formula; space group; system; functional; remark; result; observed
Mg2AgSn2; I4_1/amd, tetragonal; (001) facet, t_film = 10.5 Å; PBEsol; -; work function 4.04 eV; -
LuTaO4 (lutetium orthotantalate); Pc, monoclinic; (010) facet, t_film = 5.0 Å; r2SCAN; -; electron affinity 3.27 eV; -
VZn3; Pm-3m, cubic; -; AM05; -; "density of states within about 0.2 eV of the Fermi level 0.448 states/eV per atom; mean Fermi velocity 3.859 10⁵ m/s"; -
Ti3VO8; Cmmm, orthorhombic; -; LDA; doubtful: the average over energy may be far from the value at the Fermi level itself, and can even change the other way; spin polarisation near the Fermi level 80.14 %; -
InAlN2; Pna2_1, orthorhombic; (010) facet, t_film = 16.6 Å; r2SCAN; doubtful: it includes the strain energy of another functional's geometry; surface energy 1.96 J/m²; -
Ba4Zr2HfTiO12; I4mm, tetragonal; -; HSE06; doubtful: it includes the strain energy of another functional's geometry; energy of mixing from Ba2ZrTiO6 and Ba2ZrHfO6 in the P4mm structure 9.547 meV/atom; -
Ge3SSeTe; P3m1, trigonal; (11-20) facet, t_film = 4.0 Å; LDA; -; electron affinity 4.07 eV; -
C40 vanadium disilicide; -; (0001) facet, t_film = 4.2 Å; LDA; -; work function 4.57 eV; VSi2 (P6222): work function = 3.2 eV (298 K)
HfTiSi2O8; I-4m2, tetragonal; neutral Si vacancy defect (site 1 of 2), 36-atom host supercell; RPBE; doubtful: the moment doesn't fit the electron count, so bands are partly filled on this k-mesh; "net spin moment of the cell 0.988 μB; largest spin moment on one atom 0.697 μB"; -
K4NaCl5; C2/m, monoclinic; -; HSE06; -; theoretical smallest direct gap 6.338 eV; -
cadmium thiogallate (CdGa2S4); -; S-site P, 1-in-20 replacement; PBEsol+D3; -; "theoretical widest gap near the Fermi level 1.386 eV; theoretical gap between filled and empty levels 0.662 eV"; undoped CdGa2S4 (I-4): band gap = 3.44 eV (single crystal, photoelectric measurements)
Pb; Fm-3m; -; PET-MAD-S 1.6 (machine-learned potential); -; volume 31.3 Å³ per atom; volume = 30.33 Å³/atom (diffraction)
Hf3Zr2N5; Immm; (010) surface, 4.5 Å film; r2SCAN; -; "mean distance to the nearest neighbour 2.212 Å; distance between the film's outermost nuclei 2.572 Å; shortest distance between two atoms 2.155 Å"; -
B32 sodium thallide; -; -; AM05; doubtful: it includes the strain energy of another functional's geometry; energy of formation -0.11 eV per atom; formation enthalpy = -33.08 kJ/mol (298 K)
PtS2 (platinum disulphide); P-3m1, trigonal; -; PBE+D3(BJ); -; volume 17.2 Å³ per atom; volume = 18.26 Å³/atom (diffraction)
IrRhNiAl3; P4mm, tetragonal; (110) facet, t_film = 6.3 Å; PBE; -; "mean distance to the nearest neighbour 2.525 Å; distance between the film's outermost nuclei 4.460 Å; shortest distance between two atoms 2.428 Å"; -